Calculations on hexagonal VNbN2 (space group P63/mmc, #194) with PET-OMat-S (machine-learned potential) yield a bulk modulus of 319 GPa.

With DFT (r2SCAN), we obtain for monoclinic ZnN4H8Br2 (space group C2/m, #12) a lattice constant a of 9.307 Å, a lattice constant b of 8.255 Å, a lattice constant c of 4.180 Å, a density of 3.104 g/cm³, a mean distance to the nearest neighbour of 1.300 Å and a β of the conventional cell of 105.5 °.

Calculations on LuRe2SiC (space group Cmcm) with r2SCAN+rVV10 (remark: doubtful: it includes the strain energy of another functional's geometry) yield a formation energy of -0.50 eV/atom.

With SCAN, we obtain for monoclinic Nb2PtNiSi2 (space group P21/m, #11) a density of states within about 0.4 eV of the Fermi level of 0.465 states/eV per atom.

With MACE-MPA-0 (machine-learned potential), we obtain for orthorhombic TiSnS4 (space group Imma, #74) a bulk modulus of 46 GPa.

With MS2, we obtain for tetragonal Sr2HfRuO6 (space group P4/mmm, #123) a volume of 12.9 Å³/atom.

Experimentally, PbHfO3 (perovskite, Pbam) has a band gap of 3.4 eV (optical measurement). With MS2, we obtain for cubic lead hafnate a calculated smallest direct gap of 2.477 eV.

With DFT-PBEsol, we obtain for rhombohedral MgZrH6 (space group R-3m, #166) a volume of 6.7 Å³/atom.

With SCAN, we obtain for Sn2GeSiO8 (space group Cmm2) (+1.5% biaxial strain in the (010) plane) a calculated smallest direct gap of 1.388 eV.

Calculations on monoclinic TiSi2O6 (space group C2, #5) (+1% (100) biaxial strain, out-of-plane dimension fixed) with DFT-PBEsol yield a lowest optical phonon at the zone centre (negative if imaginary) of 71.07 cm⁻¹, a mean electronic relative permittivity of 2.854 and a long-wavelength refractive index (mean over directions) of 1.689.

In experiments on Cr (Im-3m), a = 2.88 Å (bulk) and the density is 7.14 g/cm³ (bcc, polycrystal, 293 K). Calculations on cubic chromium (space group Im-3m, #229) with DFT-PBE (remark: doubtful) yield a lattice constant a of 2.848 Å, a density of 7.476 g/cm³, a mean distance to the nearest neighbour of 2.466 Å and a shortest distance from Cr to another atom of 2.466 Å.

Calculations on InGaPAs (space group P3m1) with r2SCAN+D3(BJ) yield a volume of 23.9 Å³/atom.

Calculations on GeSiO4 (space group P-6m2) with DFT-PBEsol yield a volume of 18.9 Å³/atom.

Calculations on W2MoN3 (space group P3m1) with r2SCAN+D3(BJ)+SOC yield a calculated band gap of 0.00 eV.

With DFT-PBE, we obtain for cubic SiC7 (space group P-43m, #215) a formation energy of 0.41 eV/atom.

With PET-OMat-S+D3(BJ) (machine-learned potential), we obtain for VAl3O6 (space group R3) (remark: without LO-TO splitting) a highest zone-center phonon of 714 cm-1.

Calculations on tetragonal B4SbAs2P (space group P-42m, #111) with GFN1-xTB (tight binding) yield a shear modulus (Hill average) of 114.2 GPa, a Young's modulus (Hill average) of 271.9 GPa, an elastic constant C11 of 264.1 GPa, an elastic constant C12 of 87.76 GPa, an elastic constant C13 of 87.34 GPa and an elastic constant C33 of 262.7 GPa.

With DFT (r2SCAN), we obtain for orthorhombic HfSnO4 (space group Pnc2, #30) a density of 8.317 g/cm³, a mean distance to the nearest neighbour of 2.029 Å, a lattice constant a of 5.217 Å, a lattice constant b of 4.843 Å, a lattice constant c of 5.708 Å and a mean distance from the Sn site to its 7 nearest neighbours of 2.249 Å.

Measurements on SiC (F-43m) find a band gap of 2.42 eV (zincblende, 300 K, indirect). With GW (G0W0 from PBE), we obtain for 3C-SiC (space group F-43m) a calculated band gap of 2.22 eV.

With DFT (r2SCAN), we obtain for cubic NdRh3C (space group Pm-3m, #221) ((001) biaxial strain, ε = +0.75%) (remark: doubtful) a density of states within about 0.2 eV of the Fermi level of 0.154 states/eV per atom.

Calculations on tetragonal TaRuCoAl (space group P4mm, #99) (6 GPa) with DFT-PBEsol yield a calculated band gap of 0.00 eV.

Calculations on trigonal zinc silicon nitride (space group P3m1, #156) (-1.6% uniaxial strain parallel to [1-100]) with DFT-PBEsol yield a lowest optical phonon at the zone centre (negative if imaginary) of 159.9 cm⁻¹.

Calculations on trigonal InGaNSb (space group P3m1, #156) ((0001) biaxial strain, ε = -0.5%) with DFT-PBEsol yield a lattice constant a of 3.851 Å, a lattice constant c of 6.630 Å, a density of 6.246 g/cm³, a mean distance to the nearest neighbour of 2.180 Å, a shortest distance from N to its first shell of neighbours of 1.931 Å and a longest distance from N to its first shell of neighbours of 1.931 Å.

With DFT (LDA), we obtain for Sn2Ge5Se7 (space group C2/m) (-2% uniaxial strain along [001]) a calculated band gap of 0.00 eV.

Calculations on B20 cobalt monosilicide (-3% uniaxial strain parallel to [110]) with PET-MAD-S 1.6 (machine-learned potential) yield a volume of 10.3 Å³/atom.

With HSEsol, we obtain for rhombohedral ordered CdSe0.5Te0.5 (space group R3m, #160) a calculated smallest direct gap of 0.860 eV.

With PET-OMat-S (machine-learned potential), we obtain for orthorhombic ordered Zr0.5Ti0.5Ge (space group Pmmn, #59) (9 GPa) a volume of 16.7 Å³/atom.

With PET-OMat-S (machine-learned potential), we obtain for orthorhombic Ba2ZnBiSb (space group Ima2, #46) ((100) biaxial strain, ε = +2.4%) a volume of 39.3 Å³/atom.

Calculations on tetragonal rubidium tetrachloropalladate (space group P4/mmm, #123) ((001) biaxial strain, ε = +2.4%) with PET-MAD-S 1.6 (machine-learned potential) yield a volume of 33.4 Å³/atom.

With DFT-PBEsol, we obtain for MgSc2GeO6 (space group P21/c) a static dielectric constant of 21.7.

Calculations on hexagonal Ti3P2S3 (space group P-62m, #189) ((0001) biaxial strain, ε = -1.5%) with DFT-PBEsol yield a density of states within about 0.2 eV of the Fermi level of 0.326 states/eV per atom, an energy relative to the unstrained cell of 8.469 meV/atom and a mean in-plane stress, positive in tension of -5.062 GPa.

With SevenNet-0+D3(BJ) (machine-learned potential), we obtain for orthorhombic ordered BeSn0.5Si0.5N2 (space group Ama2, #40) a shear modulus (Hill average) of 108.9 GPa, a Young's modulus (Hill average) of 274.9 GPa, a highest zone-centre vibration of the computed cell of 787.4 cm⁻¹ and an energy relative to the I-4 order of 61.77 meV/atom.